DFT results

r²SCAN run on NiAs-type CoSb (P63/mmc) finished: cell volume per atom = 16.5 Å³ per atom; vs experiment: volume = 17.03 Å³/atom (diffraction)
r2SCAN+rVV10 run on KCaI3 (Cmcm, no. 63) finished: effective hole mass m_h* along the direction of largest mass = 1.91 m0, splitting between the top two valence bands at the VBM = 0.05 eV, smallest vertical gap to the next band up among states near the conduction band edge = 0.11 eV, minimum splitting between the top two valence bands near the VBM = 0.00 eV, abs(E_c↑ − E_c↓) = 0.00 eV, splitting between the spin-up and spin-down valence band maxima = 0.00 eV
r²SCAN run on AlB2-type ThNi2 finished: density = 10.68 g cm⁻³, energy above the convex hull of competing phases = 36 meV per atom, cohesive energy E_c = 5.45 eV/atom, DOS at the Fermi level = 1.08 per eV per atom
r²SCAN run on LiGeCl3 (P63) finished: cell volume per atom = 24.7 Å³ per atom
r2SCAN+rVV10 run on alpha-Tl2TeO3 finished: mean refractive index change per unit pressure = 71.13 10⁻³ per GPa, largest stress-optical coefficient = 55.38 per TPa, maximum M_2 (longitudinal acoustic mode) = 377.79 10⁻¹⁵ s³/kg, maximum n⁷p²/(ρv) for Brillouin scattering = 1721 10⁻⁹ m² s/kg
r2SCAN+rVV10 run on InGa3AsP3 (Amm2, no. 38) finished: larger of the average electron and hole effective masses = 0.29 m0
r²SCAN run on half-Heusler ScAuSn (F-43m) finished: calculated lowest direct bandgap = 1.43 eV
r²SCAN run on Li2MgPb3 (P-3m1) finished: Allen-Dynes logarithmic average frequency ω_ln calculated with the r2SCAN functional = 5.8 meV, intrinsic London penetration depth calculated with r²SCAN = 31 nm, ξ_clean (r²SCAN) = 320 nm, Fermi-surface variation of the superconducting energy gap Δ calculated with r2SCAN = 34 %, electron–phonon coupling constant times mean square phonon energy in r2SCAN = 92 meV²
HSE06 run on Sn3S2Br2 (C2/m, no. 12) finished: calculated energy band gap = 1.35 eV
the Bethe-Salpeter equation (on r2SCAN's bands) run on Li2GeF6 (P-31m, no. 162) finished: Bethe-Salpeter binding energy E_b of the first singlet exciton = 2.739 eV, energy of the first bright exciton relative to the lowest singlet exciton = 427 meV, first bright exciton's total oscillator strength = 1.16 per nm³, singlet–triplet energy gap ΔE_ST = 396.3 meV
r2SCAN+rVV10 run on Na3Li(SO4)2 (P-3m1, no. 164) (remark: without LO-TO splitting) finished: highest optical phonon frequency at Γ = 1243 cm^-1
r²SCAN run on Na11Hg2Cd2 (P-3m1, no. 164) finished: net magnetization = 0.00 Bohr magnetons per atom
r2SCAN+rVV10 run on K6AuTlSe3 (P63mc) finished: enthalpy of formation = -0.93 eV/atom
the Bethe-Salpeter equation (on r2SCAN's bands) run on Ba2TiSnO6 (Fm-3m, no. 225) finished: Bethe-Salpeter binding energy E_b of the first singlet exciton = 0.955 eV, energy of the first bright exciton relative to the lowest singlet exciton = 477 meV, singlet–triplet energy gap ΔE_ST = 164.1 meV
r2SCAN+rVV10 run on Na2PtI6 (P312, no. 149) finished: density = 5.07 g cm⁻³, energy above the convex hull of competing phases = 88 meV per atom, cohesive energy E_c = 2.56 eV/atom
G0W0@r2SCAN run on BAsO3 (Cc, no. 9), start: r²SCAN finished: lowest direct r2SCAN+G0W0 bandgap = 7.81 eV, direct QP gap minus fundamental QP gap (G_0W_0 from r2SCAN) = 0.34 eV
r2SCAN+rVV10 run on Cd7Te6I2 (P-4m2, no. 115) finished: density = 5.56 g cm⁻³, energy above the convex hull of competing phases = 9 meV per atom, cohesive energy E_c = 2.36 eV/atom
HSE06 run on KCuO2 (Cmcm, no. 63) finished: net magnetization = 0.00 Bohr magnetons per atom
r²SCAN run on BaSn4O2(BO3)2 (P-1) finished: enthalpy of formation = -2.05 eV/atom
r2SCAN+rVV10 run on SrS3O10 (P1, no. 1) (remark: without LO-TO splitting) finished: highest optical phonon frequency at Γ = 1428 cm^-1
r2SCAN+rVV10 run on InSiHS (Pmn2_1, no. 31) finished: density = 3.37 g cm⁻³, energy above the convex hull of competing phases = 45 meV per atom, cohesive energy E_c = 3.53 eV/atom
r²SCAN run on MgIn2Se4 (R-3m, no. 166) finished: cell volume per atom = 27.9 Å³ per atom
r²SCAN run on Na2YInO4 (C2/m, no. 12) finished: density = 4.98 g cm⁻³, energy above the convex hull of competing phases = 30 meV per atom, cohesive energy E_c = 4.94 eV/atom
r2SCAN+rVV10 run on Ba2Sb (I4/mmm) finished: enthalpy of formation = -1.10 eV/atom
r²SCAN run on HfRe2N (I4/mmm, no. 139) finished: density = 17.39 g cm⁻³, cohesive energy E_c = 7.31 eV/atom, DOS at the Fermi level = 0.499 per eV per atom
r²SCAN run on CaPb3Sn (Cmmm, no. 65) finished: integrated solar absorptance A_sol of an optically flat surface = 21 %, −Re(ε)/Im(ε) at a wavelength of 633 nm = 1.07, R(633 nm) = 78 %, visible light transmittance of a film 10 nm thick = 17 %
r²SCAN run on ThRhPd2 (P4/mmm) finished: 300 K resistivity of 8-nm-wide square nanowires calculated with the r²SCAN functional = 17.3 μΩ·cm
r²SCAN run on LiMoTc2 (Fm-3m, no. 225) finished: enthalpy of formation = 0.23 eV/atom
r²SCAN run on Ru3Rh3Ge8 (I-4, no. 82) finished: minimum plasma frequency over all directions = 1.66 eV, intraband plasma frequency maximised over crystal directions = 2.18 eV, resistivity–MFP product = 35.6 10⁻¹⁶ Ω m², ρλ figure of merit along the optimum axis = 29.7 10⁻¹⁶ Ω m²
r²SCAN run on BaCu2O2 (C2/m) finished: net magnetization = 0.00 Bohr magnetons per atom
r²SCAN run on SrSn3 (R3m) finished: net magnetization = 0.00 Bohr magnetons per atom
r²SCAN run on RbZnSb2 (P2_1/c, no. 14), temperature: 300 finished: largest eigenvalue of κ_lat (r2SCAN, phonon BTE, T = 300 K) = 0.42 W m-1 K-1, average LTC at 300 K excluding isotope scattering, from r2SCAN Boltzmann transport calculations = 0.28 W m-1 K-1, mode-averaged phonon linewidth normalized by frequency at 300 K with the r2SCAN meta-GGA = 5.5 %, relative coherence contribution to the lattice thermal conductivity at 300 K (r2SCAN) = 33 %, r2SCAN BTE 4ph share of heat-carrying phonon scattering at T = 300 K = 19 %, phonon MFP at 50% of cumulative κ_L at 300 K from the Boltzmann transport equation with r2SCAN = 7.8 nm